Computed values

Task: estimate the MACE-MPA-0 (machine-learned potential) result for Nb3Al2 [P4/mbm, tetragonal].
Answer: Voigt–Reuss–Hill shear modulus 88.91 GPa, aggregate Young's modulus Y (VRH) 232.4 GPa, second-order elastic constant C11 312.9 GPa, second-order elastic constant C12 152.5 GPa, second-order elastic constant C13 159.1 GPa and second-order elastic constant C33 249.0 GPa

Q: What does GGA-PBEsol give for Cu6MgAl [P-6m2, hexagonal]?
A: The Voigt–Reuss–Hill shear modulus is 47.96 GPa, the aggregate Young's modulus Y (VRH) is 128.4 GPa, the second-order elastic constant C11 is 197.3 GPa, the second-order elastic constant C12 is 117.8 GPa, the second-order elastic constant C13 is 80.16 GPa and the second-order elastic constant C33 is 245.2 GPa.

Task: estimate the PET-MAD-S 1.6 (machine-learned potential) result for FrCs3I4 [Cmmm].
Answer: Voigt–Reuss–Hill shear modulus 4.26 GPa, aggregate Young's modulus Y (VRH) 10.84 GPa, Hill-averaged Poisson ratio 0.271, polycrystalline P-wave velocity 1.873 km/s, transverse acoustic velocity vT in polycrystalline form 1.049 km/s and Debye temperature derived from elastic moduli 88.53 K

Task: estimate the PET-OMat-S (machine-learned potential) result for Cs2ZnTiTe4 [I-42m, tetragonal].
Answer: Voigt–Reuss–Hill shear modulus 6.61 GPa, aggregate Young's modulus Y (VRH) 17.26 GPa, second-order elastic constant C11 24.33 GPa, second-order elastic constant C12 10.40 GPa, second-order elastic constant C13 6.12 GPa and second-order elastic constant C33 41.35 GPa

Task: estimate the LDA result for Cs3K2AgSb2 [R-3m, rhombohedral].
Answer: Voigt–Reuss–Hill shear modulus 9.65 GPa, aggregate Young's modulus Y (VRH) 24.69 GPa, second-order elastic constant C11 36.26 GPa, second-order elastic constant C12 13.09 GPa and second-order elastic constant C13 6.33 GPa

Task: estimate the rigid-ion Morse (force field) result for MgTiO3 [Cmc21, orthorhombic].
Answer: Voigt–Reuss–Hill shear modulus 95.92 GPa, aggregate Young's modulus Y (VRH) 244.3 GPa, Hill-averaged Poisson ratio 0.274, polycrystalline P-wave velocity 8.975 km/s, transverse acoustic velocity vT in polycrystalline form 5.012 km/s and Debye temperature derived from elastic moduli 759.8 K
In experiments on MgTiO3 (R-3), the Debye temperature is 687 K (from elastic constants, from the density and sound velocities measured by Liebermann). In experiments on MgTiO3 (ilmenite structure, R-3), the longitudinal speed of sound is 8.38 km/s (polycrystal) and the transverse speed of sound is 4.49 km/s (polycrystal).

Task: estimate the PET-MAD-S 1.6+D3(BJ) (machine-learned potential) result for KScS2 [P-3m1].
Answer: Voigt–Reuss–Hill shear modulus 34.21 GPa, aggregate Young's modulus Y (VRH) 84.19 GPa, second-order elastic constant C11 104.7 GPa, second-order elastic constant C12 28.47 GPa, second-order elastic constant C13 23.98 GPa and second-order elastic constant C33 106.5 GPa

Q: What does PET-MAD-S 1.6 (machine-learned potential) give for La2CuAu [Amm2, orthorhombic]?
A: The Voigt–Reuss–Hill shear modulus is 13.01 GPa, the aggregate Young's modulus Y (VRH) is 36.28 GPa, the Hill-averaged Poisson ratio is 0.395, the polycrystalline P-wave velocity is 2.960 km/s, the transverse acoustic velocity vT in polycrystalline form is 1.234 km/s and the Debye temperature derived from elastic moduli is 140.0 K.

Task: estimate the PET-OMat-S (machine-learned potential) result for Mg2ScAu [P4mm].
Answer: Voigt–Reuss–Hill shear modulus 28.61 GPa, aggregate Young's modulus Y (VRH) 73.43 GPa, second-order elastic constant C11 82.29 GPa, second-order elastic constant C12 48.95 GPa, second-order elastic constant C13 46.74 GPa and second-order elastic constant C33 64.57 GPa

Task: estimate the PET-MAD-S 1.6 (machine-learned potential) result for Sr2Ag2HfSe5 [C2/m, monoclinic].
Answer: Voigt–Reuss–Hill shear modulus 26.67 GPa, aggregate Young's modulus Y (VRH) 69.17 GPa, Hill-averaged Poisson ratio 0.297, polycrystalline P-wave velocity 3.817 km/s, transverse acoustic velocity vT in polycrystalline form 2.052 km/s and Debye temperature derived from elastic moduli 232.4 K

Q: What does GGA-PBEsol give for Sr2OBr2 [Ibam, orthorhombic]?
A: The Voigt–Reuss–Hill shear modulus is 11.76 GPa, the aggregate Young's modulus Y (VRH) is 31.73 GPa, the maximum zone-centre phonon frequency ω_max of the modelled cell is 469.9 cm-1, the Hill-averaged Poisson ratio is 0.349, the polycrystalline P-wave velocity is 3.399 km/s and the transverse acoustic velocity vT in polycrystalline form is 1.637 km/s.

Q: What does PET-OMat-S (machine-learned potential) give for Rb2K2CdP2 [R-3m, rhombohedral]?
A: The Voigt–Reuss–Hill shear modulus is 7.42 GPa, the aggregate Young's modulus Y (VRH) is 18.94 GPa, the second-order elastic constant C11 is 25.06 GPa, the second-order elastic constant C12 is 9.79 GPa, the second-order elastic constant C13 is 6.00 GPa and the second-order elastic constant C33 is 33.28 GPa.

Task: estimate the PET-OMAD-S (machine-learned potential) result for Mg2CdZnTe4 [I-4].
Answer: Voigt–Reuss–Hill shear modulus 13.91 GPa, aggregate Young's modulus Y (VRH) 37.29 GPa, second-order elastic constant C11 50.56 GPa, second-order elastic constant C12 32.99 GPa, second-order elastic constant C13 33.31 GPa and second-order elastic constant C33 50.06 GPa

Task: estimate the GGA-PBEsol result for LuSc2InN4 [P4/mmm, tetragonal].
Answer: Voigt–Reuss–Hill shear modulus 137.2 GPa, aggregate Young's modulus Y (VRH) 333.3 GPa, second-order elastic constant C11 368.4 GPa, second-order elastic constant C12 108.5 GPa and second-order elastic constant C13 107.9 GPa

Task: estimate the SevenNet-0 (machine-learned potential) result for Sr2ZrPbO6 [Pm, monoclinic].
Answer: Voigt–Reuss–Hill shear modulus 21.56 GPa, aggregate Young's modulus Y (VRH) 57.32 GPa, Hill-averaged Poisson ratio 0.329, polycrystalline P-wave velocity 4.187 km/s, transverse acoustic velocity vT in polycrystalline form 2.113 km/s and Debye temperature derived from elastic moduli 261.7 K

Task: estimate the PET-OMAD-S (machine-learned potential) result for TaPt [P4/mmm].
Answer: Voigt–Reuss–Hill shear modulus 120.8 GPa, aggregate Young's modulus Y (VRH) 309.5 GPa, second-order elastic constant C11 428.7 GPa, second-order elastic constant C12 97.62 GPa, second-order elastic constant C13 166.3 GPa and second-order elastic constant C33 409.7 GPa

Q: What does MACE-MPA-0 (machine-learned potential) give for Mn4Fe3Ni [P4/mmm, tetragonal]?
A: The Voigt–Reuss–Hill shear modulus is 76.47 GPa, the aggregate Young's modulus Y (VRH) is 189.9 GPa, the second-order elastic constant C11 is 163.7 GPa, the second-order elastic constant C12 is 94.80 GPa, the second-order elastic constant C13 is 104.8 GPa and the second-order elastic constant C33 is 166.0 GPa.

Task: estimate the PET-OMAD-S (machine-learned potential) result for LaSr4 [R-3m, rhombohedral].
Answer: Voigt–Reuss–Hill shear modulus 16.76 GPa, aggregate Young's modulus Y (VRH) 37.04 GPa, second-order elastic constant C11 40.81 GPa, second-order elastic constant C12 4.70 GPa, second-order elastic constant C13 1.77 GPa and second-order elastic constant C33 42.67 GPa

Task: estimate the GGA-PBEsol result for Cs2PtF2Br2 [Pmm2, orthorhombic].
Answer: Voigt–Reuss–Hill shear modulus 6.82 GPa, aggregate Young's modulus Y (VRH) 17.38 GPa, Hill-averaged Poisson ratio 0.275, polycrystalline P-wave velocity 2.078 km/s and transverse acoustic velocity vT in polycrystalline form 1.159 km/s

Q: What does MACE-MPA-0 (machine-learned potential) give for ordered CdS0.5Se0.25Te0.25 [I-42m, tetragonal]?
A: The Voigt–Reuss–Hill shear modulus is 14.06 GPa, the aggregate Young's modulus Y (VRH) is 38.02 GPa, the second-order elastic constant C11 is 52.79 GPa, the second-order elastic constant C12 is 37.44 GPa, the second-order elastic constant C13 is 37.68 GPa and the second-order elastic constant C33 is 53.96 GPa.

Task: estimate the PET-OMat-S (machine-learned potential) result for In3Ga4PAs6 [Cm, monoclinic].
Answer: Voigt–Reuss–Hill shear modulus 31.86 GPa, aggregate Young's modulus Y (VRH) 80.05 GPa, Hill-averaged Poisson ratio 0.256, Vickers hardness predicted by an empirical model 4.811 GPa, polycrystalline P-wave velocity 4.374 km/s and transverse acoustic velocity vT in polycrystalline form 2.504 km/s

Q: What does PET-MAD-S 1.6 (machine-learned potential) give for CsSrInCl6 [P312, trigonal]?
A: The Voigt–Reuss–Hill shear modulus is 4.87 GPa, the aggregate Young's modulus Y (VRH) is 13.13 GPa, the second-order elastic constant C11 is 25.58 GPa, the second-order elastic constant C12 is 16.34 GPa, the second-order elastic constant C13 is 10.05 GPa and the second-order elastic constant C33 is 14.45 GPa.

Task: estimate the SevenNet-l3i5 (machine-learned potential) result for LaYRu2Co2B4 [C222, orthorhombic].
Answer: Voigt–Reuss–Hill shear modulus 45.02 GPa, aggregate Young's modulus Y (VRH) 120.5 GPa, maximum zone-centre phonon frequency ω_max of the modelled cell 597.8 cm-1, ΔH_mix relative to LaRuCoB2 (I-4m2) and YRuCoB2 (I-4m2) 12.80 meV per atom, Hill-averaged Poisson ratio 0.338 and polycrystalline P-wave velocity 5.080 km/s

Q: What does PET-OMat-S (machine-learned potential) give for Li2HgBr2I2 [P1, triclinic]?
A: The Voigt–Reuss–Hill shear modulus is 5.46 GPa, the aggregate Young's modulus Y (VRH) is 14.14 GPa, the Hill-averaged Poisson ratio is 0.294, the polycrystalline P-wave velocity is 2.095 km/s, the transverse acoustic velocity vT in polycrystalline form is 1.131 km/s and the Debye temperature derived from elastic moduli is 115.0 K.

Q: What does HSEsol give for CoBiS [Pmn21, orthorhombic]?
A: The Voigt–Reuss–Hill shear modulus is 81.54 GPa, the aggregate Young's modulus Y (VRH) is 198.9 GPa, the Hill-averaged Poisson ratio is 0.219, the polycrystalline P-wave velocity is 4.884 km/s, the transverse acoustic velocity vT in polycrystalline form is 2.928 km/s and the Debye temperature derived from elastic moduli is 371.8 K.

Q: What does PET-OMat-S (machine-learned potential) give for Nb2NiSi2 [P4/mbm, tetragonal]?
A: The Voigt–Reuss–Hill shear modulus is 89.33 GPa, the aggregate Young's modulus Y (VRH) is 229.9 GPa, the second-order elastic constant C11 is 261.0 GPa, the second-order elastic constant C12 is 106.2 GPa, the second-order elastic constant C13 is 161.8 GPa and the second-order elastic constant C33 is 244.5 GPa.

Task: estimate the rVV10 result for SnIn4Se7 [P-3m1, trigonal].
Answer: Voigt–Reuss–Hill shear modulus 15.90 GPa, aggregate Young's modulus Y (VRH) 42.06 GPa, second-order elastic constant C11 79.92 GPa, second-order elastic constant C12 36.39 GPa, second-order elastic constant C13 24.28 GPa and second-order elastic constant C33 45.56 GPa

Task: estimate the PET-OMAD-S+D3(BJ) (machine-learned potential) result for Ca2BeSbBi [Cmc21, orthorhombic].
Answer: Voigt–Reuss–Hill shear modulus 30.14 GPa, aggregate Young's modulus Y (VRH) 74.34 GPa, Hill-averaged Poisson ratio 0.233, polycrystalline P-wave velocity 3.929 km/s, transverse acoustic velocity vT in polycrystalline form 2.318 km/s and Debye temperature derived from elastic moduli 262.0 K

Task: estimate the PET-OMat-S (machine-learned potential) result for ScZr4TiSi4 [P4/m, tetragonal].
Answer: Voigt–Reuss–Hill shear modulus 76.90 GPa, aggregate Young's modulus Y (VRH) 190.8 GPa, second-order elastic constant C11 220.6 GPa, second-order elastic constant C12 58.22 GPa, second-order elastic constant C13 91.58 GPa and second-order elastic constant C33 179.1 GPa

Q: What does PET-OMat-S (machine-learned potential) give for Hg2GeSiAs4 [I-4]?
A: The Voigt–Reuss–Hill shear modulus is 26.18 GPa, the aggregate Young's modulus Y (VRH) is 67.60 GPa, the second-order elastic constant C11 is 79.68 GPa, the second-order elastic constant C12 is 41.74 GPa, the second-order elastic constant C13 is 42.50 GPa and the second-order elastic constant C33 is 72.31 GPa.

Q: What does PET-OMat-S (machine-learned potential) give for Mg2ScSn [P4/mmm]?
A: The Voigt–Reuss–Hill shear modulus is 40.56 GPa, the aggregate Young's modulus Y (VRH) is 96.88 GPa, the second-order elastic constant C11 is 102.5 GPa, the second-order elastic constant C12 is 40.57 GPa, the second-order elastic constant C13 is 23.85 GPa and the second-order elastic constant C33 is 95.87 GPa.

Task: estimate the PET-OMat-S (machine-learned potential) result for ordered Ni5Sn0.5Si0.5 [C2/m, monoclinic].
Answer: Voigt–Reuss–Hill shear modulus 66.66 GPa, aggregate Young's modulus Y (VRH) 179.0 GPa, maximum zone-centre phonon frequency ω_max of the modelled cell 308.1 cm-1, ΔH_mix relative to Ni5Sn (Cmmm) and Ni5Si (Cmmm) 22.39 meV per atom, Hill-averaged Poisson ratio 0.343 and polycrystalline P-wave velocity 5.606 km/s